Computed values

Compound & Space group & Functional & Remark & Average volume per atom [Å^3/atom] & measured \\
\hline
Bi₂GaZr₆ & P6̄2m & PET-OMat-S (machine-learned potential) & - & 23 & - \\
Ni₂Hf₃Si₄ & C2/m & DFT-PBEsol & - & 15 & - \\
theta-Ga₂Cu & P4/mmm & DFT (LDA) & - & 15 & volume = 15.59 Å³/atom (diffraction) \\
Ga₂MgPt₂ & Cm & DFT-PBEsol & - & 17 & - \\
MgInBi & F-43m & DFT (r2SCAN) & - & 29 & - \\
PbCs₂Cl₆ & P3̄m1 & DFT (r2SCAN) & - & 32 & PbCs2Cl6 (Fm-3m): volume = 31.39 Å³/atom (diffraction) \\
LaNa₂SbTeS₃ & Pm & DFT (r2SCAN) & - & 26 & - \\
Cu₂PdSc₂ & I4/mmm & DFT-PBEsol & - & 16 & - \\
AuNa₅Br₃Cl & Cm & hybrid DFT (HSE06) & - & 26 & - \\
Pb₃Mg₂S₃Se₂ & R3̄m & DFT-PBEsol & - & 23 & - \\
AuZnRbTe₂ & Cmme & hybrid DFT (HSE06) & - & 34 & - \\
ordered GaP₀.₅As₀.₅ & R3̄m & DFT (LDA) & - & 21 & - \\
LaPdSi2 & Cmcm & DFT-PBEsol & - & 19 & - \\
AgPt₂B & P2₁/m & PET-OMat-S (machine-learned potential) & - & 14 & - \\
CoWGe & Pnma & hybrid DFT (HSE06) & - & 13 & - \\
MgMoO4 & C2/c & r2SCAN+D3(BJ) & - & 12 & MgMoO4 (C2/m): volume = 13.23 Å³/atom (293 K, diffraction) \\
ordered TlAl₀.₅Ga₀.₅Se₂ & I4̄2m & PBEsol+D3 & - & 25 & - \\
RhCrTa₄ & P2/m & hybrid DFT (HSE06) & - & 16 & - \\
SnSr₄P & P4/mmm & DFT (r2SCAN) & - & 37 & - \\
TmAl3 & Pm-3m & DFT-PBEsol & - & 18 & - \\
AgPtSc & P4/nmm & DFT (r2SCAN) & - & 18 & - \\
Ta₂BaSe₆ & C2/m & PET-MAD-S 1.6 (machine-learned potential) & - & 31 & - \\
WS2O & Cmme & HSE12 & doubtful: it relaxed to a cell whose proportions differ from the given one's by over 8% & 26 & - \\
Nb8Sn & I4/mmm & DFT (r2SCAN) & - & 18 & - \\
CdZn2S3 & Cc & DFT (r2SCAN) & - & 21 & - \\
ZrPd6Au2 & C2/m & DFT (r2SCAN) & - & 16 & - \\
ordered Ta₀.₂₅Nb₀.₇₅Pt₂ & Immm & DFT-PBEsol & - & 16 & - \\
V3W3Ge2 & R32 & DFT (r2SCAN) & - & 14 & - \\
Co₂Gd₂B₃C & P1 & DFT-PBEsol & - & 13 & - \\
SnS & P4/nmm & r2SCAN-L & doubtful: it relaxed to a cell whose proportions differ from the given one's by over 8% & 26 & SnS (Pnma): volume = 24.54 Å³/atom (diffraction) \\
NiFeMo₂Ti₁₂ & Cmmm & DFT-PBEsol & - & 15 & - \\
ordered Cd₀.₄Hg₀.₆S₀.₆Se₀.₄ & Imm2 & PET-MAD-S 1.6 (machine-learned potential) & - & 27 & - \\